[r²SCAN] Ca3ReH7 (#194): electron mass m* in the basal (ab) plane = 1.2 m0, m_e* along c = 0.76 m0
[r²SCAN] Ag2NbVS4 (#187): calculated electronic band gap = 0.00 eV
[r²SCAN] LaScRuGe2 (#119): 5d orbital population per La atom (occupied states) = 2.2, La 5d-band center vs. E_F (occupied states) = -2.31 eV, 4f orbital population per La atom (occupied states) = 0.2, La 4f-band center vs. E_F (occupied states) = -1.68 eV, 3d orbital population per Sc atom (occupied states) = 1.8, Sc 3d-band center vs. E_F (occupied states) = -1.87 eV
[r²SCAN+rVV10] Ce3GaBr3 (#221): EFG V_zz (Ga) = -0.38 ×10²¹ V/m², η of the EFG at Ga = 0.02, abs(C_Q) for Ga = 1.58 MHz, maximum gallium nuclear quadrupole resonance (NQR) frequency = 0.791 MHz, EFG V_zz (Br) = -6.54 ×10²¹ V/m², η of the EFG at Br = 0.09
[r²SCAN] Ti2RhIn (#123): shear modulus G = 70.0 GPa, Young modulus = 178 GPa, Poisson's ratio = 0.27, crystal density = 7.64 g/cm^3, modulus of hydrostatic compression = 131 GPa, A^U = 0.29
[r²SCAN+U] La5CoRe3O16 (#2): net magnetic moment μ = 0.04 Bohr magnetons per atom [experimental value: saturation moment per atom = 0.052 μB (powder, in a saturating field, 2 K, SQUID magnetization at 5 T)]
[r²SCAN] Rh7Ir3 (#12): 4d orbital population per Rh atom (occupied states) = 8.1, Rh 4d-band center vs. E_F (occupied states) = -3.28 eV, 5d orbital population per Ir atom (occupied states) = 7.8, Ir 5d-band center vs. E_F (occupied states) = -3.65 eV
[r²SCAN] Co3Pt7 (C2/m): stiffness matrix element C44 = 126 GPa, stiffness matrix element C55 = 73.1 GPa, stiffness matrix element C66 = 130 GPa, stiffness matrix element C15 = 13.9 GPa, stiffness matrix element C25 = -2.2 GPa, stiffness matrix element C35 = -15.3 GPa
[r²SCAN] CaAl2P2 (#194): cell volume per atom = 21.3 A^3/atom
[r²SCAN] NaInCr4S8 (F-43m): E_VBM − E_VBM(opposite spin) = 0.24 eV, opposite-spin conduction band edge above the CBM = 0.32 eV
[r²SCAN+rVV10] La2TeS (#166): EFG V_zz (La) = 1.16 ×10²¹ V/m², η of the EFG at La = 0.00, abs(C_Q) for La = 5.80 MHz, maximum lanthanum nuclear quadrupole resonance (NQR) frequency = 1.24 MHz, EFG V_zz (Te) = 2.50 ×10²¹ V/m², η of the EFG at Te = 0.00
[r²SCAN] BaRu2Ga2C (#123): distance between the nearest ruthenium and carbon atoms = 2.06 Å, distance between the nearest ruthenium and gallium atoms = 2.58 Å, distance between the nearest barium and carbon atoms = 3.07 Å
[r²SCAN] BaMg2Ni (#63): (ρλ)_max (worst transport axis) = 26.2 ×10⁻¹⁶ Ω m²
[r²SCAN+U] Ca2ScWO6 (#12): calculated direct band gap = 1.39 eV, calculated SOC-corrected band gap = 1.29 eV
[r²SCAN+rVV10] Co2HfTe3 (#11): distance between the nearest cobalt and tellurium atoms = 2.55 Å, distance between the nearest cobalt and hafnium atoms = 2.68 Å
[r²SCAN] CaLaAu4 (#119): ε′(633 nm) = -4.0, imaginary part of the dielectric function at 633 nm = 9.9
[r²SCAN+rVV10] Rb3MgCl5 (#140): cell volume per atom = 29.9 A^3/atom
[r²SCAN] Zr3NiRhAuZn3 (#174): abs(C_Q) for Ni = 23.5 MHz, maximum nickel nuclear quadrupole resonance (NQR) frequency = 11.8 MHz, EFG V_zz (Rh) = 15.7 ×10²¹ V/m², η of the EFG at Rh = 0.00, EFG V_zz (Zn) = 2.58 ×10²¹ V/m², η of the EFG at Zn = 0.95
[r²SCAN+rVV10] C10H7Cl2NO (#2): 2p orbital population per C atom (occupied states) = 2.7, mean energy of the filled carbon 2p states measured from the valence band edge = -5.45 eV, 1s orbital population per H atom (occupied states) = 0.7, mean energy of the filled hydrogen 1s states measured from the valence band edge = -5.92 eV, 2p orbital population per O atom (occupied states) = 4.1, mean energy of the filled oxygen 2p states measured from the valence band edge = -4.73 eV
[r²SCAN] TiRhAs (P-62m): average QTAIM charge of Ti = 1.46 e, average QTAIM charge of Rh = -0.66 e, average QTAIM charge of As = -0.80 e
[r²SCAN] Sc7Pd2Se2 (Imm2): ε_2^inter(3 eV) = 7.8, ε_2^inter(5 eV) = 6.9
[r²SCAN] LaFe5 (#191): local magnetic moment on La = -0.38 μB
[r²SCAN] Mg3In4Bi (#12): average QTAIM charge of Mg = 1.40 e, average QTAIM charge of In = -0.69 e, average QTAIM charge of Bi = -1.45 e
[r²SCAN] AgCu3O2 (R-3m): electron density-of-states effective mass = 3.2 m0, 300 K effective density of conduction-band states N_C = 1.4e+20 cm^-3, energy difference between the first and second conduction bands = 1.03 eV, m_h* = 1.0 m0, effective hole mass for density of states calculations = 2.2 m0, valence-band effective DOS at 300 K = 8.1e+19 cm^-3
[r²SCAN+rVV10] RbTlSnSe3 (#12), 119Sn Mössbauer spectroscopy: Sn isomer shift relative to CaSnO3 or SnO2 = 1.52 mm/s, quadrupolar splitting for Sn = 1.02 mm/s, EFG V_zz (Sn) = -11.3 ×10²¹ V/m², η of the EFG at Sn = 0.74
[r²SCAN] Mn3Al2Ge (Cmmm): average QTAIM charge of Mn = -0.11 e, average QTAIM charge of Al = 0.74 e, average QTAIM charge of Ge = -1.16 e
[r²SCAN] Mn3Pt7 (#12): 3d orbital population per Mn atom (occupied states) = 5.5, Mn 3d-band center vs. E_F (occupied states) = -3.03 eV, 5d orbital population per Pt atom (occupied states) = 9.0, Pt 5d-band center vs. E_F (occupied states) = -3.45 eV
[r²SCAN] CaNi12 (#139): average Bader volume per Ca atom = 11.7 Å^3, average Bader volume per Ni atom = 11.9 Å^3
[r²SCAN+rVV10 shifted to the HSE06 gap] PtIrI6Br (#149): ordinary refractive index at 589 nm = 2.83, refractive index along the c axis at 589 nm = 2.74
[r²SCAN] CoIr4 (I4/m): net magnetic moment μ = 0.00 Bohr magnetons per atom
[r²SCAN] BaMg2Si (#129): ε_2^inter(3 eV) = 13, ε_2^inter(5 eV) = 4.7
[r²SCAN] Zn8GaAl2 (#12): Zn-3d N(E_F) per eV per Zn atom = 0.010, Ga-4s N(E_F) per eV per Ga atom = 0.075, Ga-4p N(E_F) per eV per Ga atom = 0.37, Al-3p N(E_F) per eV per Al atom = 0.31